Computed values

Zn3Ga2O6 (R3m)
functional: TPSS
orientationally averaged effective hole mass (harmonic average): 0.905 m0

PbZnSeTe (R3m)
functional: rVV10
incompressibility: 25 GPa

CuZr (Pm-3m)
functional: PBEsol
volume: 16.7 Å³/atom

K2Co3TiF12 (R-3m)
functional: PBE+U
max. atomic spin moment ms: 2.790 Bohr magnetons

ordered AlP0.5As0.5 (P3m1)
functional: B3LYP
theoretical direct band gap: 3.220 eV

In2GaAlO6 (Cm), under biaxial strain of +2% in the (001) plane
functional: PBE
a-axis lattice constant: 12.88 Å
cell parameter along the b axis: 3.303 Å
c-axis lattice parameter: 6.009 Å
calculated density: 5.571 g/cm³
⟨dNN⟩: 1.935 Å
shortest Ga–X distance (X in the first shell): 1.933 Å

ordered BiTe0.5Se0.5 (P3m1), -3% uniaxial strain parallel to [1-100]
functional: r2SCAN+rVV10
remark: doubtful: so small a gap may close between the k-points
theoretical energy band gap: 0.08 eV

PbBi2TiO6 (R3)
functional: LDA+U
lowest zone-centre optic mode frequency (negative when imaginary): 89.50 cm⁻¹

Si (Ia-3), +2% biaxial strain in (001), no Poisson relaxation
functional: PET-OMAD-S (machine-learned potential)
lowest zone-centre optic mode frequency (negative when imaginary): 120.7 cm⁻¹

Pb2ZrHfO6 (P4mm)
functional: RPBE
theoretical direct band gap: 2.478 eV

AgAlO2 (P63/mmc)
functional: GW (G₀W₀@PBE)
theoretical energy band gap: 2.77 eV
experiment: AgAlO2 (Pna21): band gap = 2.95 eV (powder)

TaNbC2 (Pmm2)
functional: SCAN
volume: 11.4 Å³/atom

WCrP2Cl2 (P-6m2), under an applied pressure of 1 GPa
functional: LDA (VWN)
electronic DOS in a window of about ±0.2 eV centered on the Fermi energy: 0.817 states/eV per atom

PtNi3 (C2/m)
functional: PBE
a-axis lattice constant: 8.571 Å
cell parameter along the b axis: 2.648 Å
c-axis lattice parameter: 8.831 Å
calculated density: 12.57 g/cm³
⟨dNN⟩: 2.486 Å
cell angle beta (conventional cell): 101.9 degrees

LaRh3B2 (P6/mmm)
functional: MS2
electronic DOS in a window of about ±0.2 eV centered on the Fermi energy: 0.530 states/eV per atom

Sn2Si6C7Ge (P3m1), under biaxial strain of -3% in the (0001) plane
functional: PBEsol
volume: 12.8 Å³/atom

FeAl2F9 (P-3m1), under biaxial strain of +1% in the (0001) plane
functional: LDA
total magnetic moment per atom: 0.42 Bohr magnetons per atom

2H-BaMnO3 (P63/mmc), under biaxial strain of +1% in the (10-10) plane
functional: SevenNet-0 (machine-learned potential)
remark: not the ground state
volume: 14.6 Å³/atom
experiment: unstrained BaMnO3 (P63/mmc): volume = 13.54 Å³/atom (diffraction)

NaAlTe2 (I4/mcm), +4.5% uniaxial strain parallel to [100]
functional: HSEsol
theoretical energy band gap: 1.99 eV

ordered AlP0.5Sb0.5 (P3m1)
functional: PBE
Debye temperature from elastic wave velocities: 359.5 K

HfSn3O8 (Pmmm), at 6 GPa
functional: PET-OMAD-S+D3(BJ) (machine-learned potential)
volume: 10.5 Å³/atom

cubic Laves phase SrIr2, -2.4% uniaxial strain parallel to [111]
functional: PBE
a-axis lattice constant: 7.732 Å
calculated density: 13.57 g/cm³
⟨dNN⟩: 2.857 Å
shortest Sr–X distance (X in the first shell): 3.162 Å
maximum distance from Sr to its first-shell neighbors: 3.372 Å
average lateral strain: 0.811 %
experiment: unstrained SrIr2 (C15, Fd-3m): a = 7.7 Å

2H-GaAs, under biaxial strain of +1.2% in the (0001) plane
functional: PBEsol0
theoretical energy band gap: 1.54 eV
experiment: unstrained GaAs (phase not stated): band gap = 1.43 eV (near room temperature)

Ta4BC (I422)
functional: r2SCAN
formation energy from the elements: -0.38 eV/atom